First-principles data

monoclinic Co2Fe [No. 15]
functional: PBEsol+SOC
net spin moment: 1.9 Bohr magnetons per atom

trigonal SnC (tin carbide) [No. 156], +0.8% biaxial strain in the (0001) plane
functional: PBEsol0
calculated smallest valence-to-conduction band gap at the same k-point: 2.165 eV

Ag2CdGeTe2Se2 [C2], +0.75% biaxial strain in the (100) plane
functional: GW (G0W0@r2SCAN)
calculated electronic band gap: 0.6 eV

hexagonal BaMgPH [No. 186]
functional: r2SCAN
unit cell dimension a: 4.409 angstrom
cell length c: 11.00 angstrom
crystallographic density Dx: 3.473 g cm⁻³
mean NN distance: 2.277 angstrom
minimum first-shell coordination distance d_min of H: 1.897 angstrom
distance from H to its farthest first-shell neighbor: 1.897 angstrom

Ba2LiAgP2 [C2/m]
functional: r2SCAN+rVV10
average volume per atom: 26 Å3/atom

Ga4NSbPAs [I-4]
functional: TASK
hole effective mass (harmonic mean over directions): 0.515 m_0

orthorhombic ordered La3Zn1.5Cd0.5 [No. 38]
functional: r2SCAN+SOC
density of states within about 0.4 eV of the Fermi energy: 1.029 states/eV per atom
mixing energy relative to La3Zn2 and La3Cd2 in the I4/mmm structure: 8.562 meV atom⁻¹

MgS2 [Pa-3], +2% biaxial strain in the (001) plane
functional: vdW-DF3-opt2
energy relative to the unstrained structure: 6.029 meV atom⁻¹
mean biaxial stress (tension positive): 2.461 GPa

orthorhombic FeB2 (iron diboride) [No. 59]
functional: r2SCAN
average volume per atom: 8 Å3/atom
experiment: FeB2 (P6/mmm): volume 8.12 Å³/atom (diffraction)

cubic TaNiSi [No. 216], -1% biaxial strain in the (001) plane
functional: r2SCAN+rVV10
basal-plane ρλ: 9.293 10⁻¹⁶ Ω m²
out-of-plane (c-axis) ρλ product: 9.583 10⁻¹⁶ Ω m²
energy relative to the unstrained structure: 2.914 meV atom⁻¹
mean biaxial stress (tension positive): -3.214 GPa

tetragonal SnGe2SiTe8 [No. 81]
functional: r2SCAN+D3(BJ)-ATM
average volume per atom: 35 Å3/atom

rhombohedral Na3MoO3F3 [No. 146], -1.5% biaxial strain in the (0001) plane
functional: PBEsol
average volume per atom: 13 Å3/atom
experiment: unstrained Na3MoO3F3 (R3): volume 13.31 Å³/atom (diffraction)

orthorhombic Mg2Hg2Te3Se [No. 42]
functional: r2SCAN
average volume per atom: 33 Å3/atom

Ni2In2SnSb [P-4m2]
functional: rVV10
average volume per atom: 21 Å3/atom

cubic Cu2Pt [No. 227]
functional: PET-OMat-S (machine-learned potential)
ΔHf: 0.0 eV/atom

LaYCu2 [Amm2]
functional: HISS
calculated electronic band gap: 0.0 eV

rhombohedral Y2SnSe [No. 166]
functional: r2SCAN
remark: without LO-TO splitting
highest phonon wavenumber at q = 0 (without LO–TO splitting): 181 cm⁻¹

trigonal ZrTi3S7Se [No. 156]
functional: optB88-vdW
density of states within about 0.4 eV of the Fermi energy: 0.284 states/eV per atom

tetragonal BaPdPbSi2 [No. 107]
functional: r2SCAN
ΔHf: -0.4 eV/atom

hexagonal Ag4Pt2GaSi [No. 187]
functional: HISS
density of states within about 0.2 eV of the Fermi energy: 0.357 states/eV per atom

Ta2NbC3 [P4/nmm]
functional: BEEF-vdW
ΔHf: -0.6 eV/atom

tetragonal Sc6Au4AlIn [No. 139]
functional: HSE06
average volume per atom: 20 Å3/atom

ScIn2GaN4 [Pmm2]
functional: r2SCAN
lowest optical phonon frequency at Γ (imaginary shown as negative): -125.0 cm⁻¹

Hg2AgAlS4 [I-42m]
functional: LDA
average volume per atom: 22 Å3/atom